Calculated properties

| Compound | Symmetry | Case | Functional | Remark | Volume [Å³/atom] | experiment |
|---|---|---|---|---|---|---|
| NaNiTl₂F₆ | No. 139 | - | SevenNet-0 (machine-learned potential) | doubtful | 14.6 | - |
| ordered Ta₀.₅Nb₀.₅Mo₄ | No. 83 | +0.5% (100) biaxial strain | GGA-PBEsol | - | 15.8 | - |
| Ni₆BBi₂ | No. 225 | under uniaxial strain of +1% in the [110] direction | GGA-PBEsol | - | 12.9 | - |
| Ti₅Ru₇ | No. 164 | - | SevenNet-l3i5 (machine-learned potential) | - | 15.5 | - |
| KBaP | No. 216 | - | r²SCAN | - | 37.1 | - |
| B1 CdS | - | +2.4% (111) biaxial strain | LDA | - | 19.6 | unstrained CdS (F-43m): volume = 24.81 Å³/atom (diffraction) |
| V₇Ir | No. 229 | - | BEEF-vdW | - | 13.5 | - |
| CaCuO₂ | No. 11 | at a pressure of 4 GPa | r2SCAN+D3(BJ) | - | 11.7 | - |
| Ag₇Zr₆F₃₁ | No. 148 | under uniaxial strain of +1% in the [112̄0] direction | GGA-PBEsol | - | 12.4 | unstrained Ag7Zr6F31 (R-3): volume = 12.61 Å³/atom (diffraction) |
| Ba₃V₂O₈ | No. 166 | -1% (0001) biaxial strain | PET-OMat-S (machine-learned potential) | - | 16.5 | unstrained Ba3V2O8 (R-3m): volume = 15.79 Å³/atom (diffraction) |
| C₁₄H₁₆N₂S₆ | No. 2 | at a pressure of 4 GPa | r2SCAN+D3(BJ) | - | 9.3 | - |
| MnCo₂Pb | No. 225 | under uniaxial strain of -1.5% in the [001] direction | GGA-PBEsol | - | 13.5 | - |
| Ba₆NiMn | No. 163 | - | GGA-PBEsol | not the ground state | 45.6 | - |
| Ga₂SiSe | No. 25 | - | vdW-DF-cx | - | 23.8 | - |
| Ta₃Sb₄ | No. 139 | - | GGA-PBEsol | - | 20.3 | - |
| Y₅SeP₄ | No. 166 | - | PET-MAD-S 1.6 (machine-learned potential) | - | 23.3 | - |